DFT results

Calculations on carbon dioxide [C2, No. 5] (-1% (001) biaxial strain) with r2SCAN meta-GGA yield a lattice constant a of 5.974 Å, a unit-cell parameter b of 9.867 Å, a unit cell dimension c of 4.003 Å, a mass per unit volume of 2.708 g cm⁻³, a nearest-neighbor distance averaged over all atoms of 1.379 Å and a minimum first-shell distance around O of 1.365 Å. As measured, unstrained CO2 (solid, Pa-3) has a density of 1530 kg/m³ (194 K). With r2SCAN meta-GGA, we obtain for TiAs [P63/mmc] (at 2.5 GPa) a lattice constant a of 3.616 Å, a unit cell dimension c of 11.97 Å, a mass per unit volume of 6.016 g cm⁻³, a nearest-neighbor distance averaged over all atoms of 2.544 Å, a minimum first-shell distance around Ti of 2.517 Å and a maximum first-shell Ti–neighbour separation r_max of 2.622 Å. Measurements on TiAs (hexagonal TiP-type, P63/mmc) at ambient pressure find a = 3.643, c = 12.056 Å (300 K, powder XRD). Calculations on NbZnPt₂ [P4/mmm, No. 123] with r2SCAN meta-GGA yield a lattice constant a of 2.801 Å, a unit cell dimension c of 3.949 Å, a mass per unit volume of 14.70 g cm⁻³, a nearest-neighbor distance averaged over all atoms of 2.796 Å, an average bond length from Nb to its 12 closest atoms of 2.798 Å and an average bond length from Zn to its 12 closest atoms of 2.798 Å. Calculations on Ti₄Ta₄SiGe₃ [Amm2, No. 38] (-2.4% (100) biaxial strain) with DFT (PBEsol) yield a lattice constant a of 5.375 Å, a unit-cell parameter b of 5.186 Å, a unit cell dimension c of 13.74 Å, a mass per unit volume of 10.07 g cm⁻³, a nearest-neighbor distance averaged over all atoms of 2.544 Å and a minimum first-shell distance around Ge of 2.519 Å. With r2SCAN meta-GGA, we obtain for Sr5AsP7 [Cm] a lattice constant a of 7.291 Å, a unit-cell parameter b of 12.49 Å, a unit cell dimension c of 7.883 Å, a mass per unit volume of 3.550 g cm⁻³, a nearest-neighbor distance averaged over all atoms of 2.528 Å and a cell angle beta (conventional cell) of 108.1 degrees. With HSE06+D3, we obtain for CaMgVI₆ [P312, No. 149] (-1% (0001) biaxial strain) a lattice constant a of 7.281 Å, a unit cell dimension c of 7.147 Å, a mass per unit volume of 4.436 g cm⁻³, a nearest-neighbor distance averaged over all atoms of 2.901 Å, a minimum first-shell distance around Mg of 2.919 Å and a maximum first-shell Mg–neighbour separation r_max of 2.919 Å. With r2SCAN meta-GGA, we obtain for Sc₆In₃PN₂ [C2/m, No. 12] a lattice constant a of 5.872 Å, a unit-cell parameter b of 10.18 Å, a unit cell dimension c of 7.743 Å, a mass per unit volume of 4.994 g cm⁻³, a nearest-neighbor distance averaged over all atoms of 2.481 Å and a cell angle beta (conventional cell) of 104.7 degrees. Calculations on SrMgAgSn₂ [I4̄m2, No. 119] (under uniaxial strain of -3% in the [001] direction) with r2SCAN meta-GGA yield a lattice constant a of 4.687 Å, a unit cell dimension c of 11.94 Å, a mass per unit volume of 5.789 g cm⁻³, a nearest-neighbor distance averaged over all atoms of 2.967 Å, a minimum first-shell distance around Sr of 3.595 Å and a maximum first-shell Sr–neighbour separation r_max of 3.795 Å.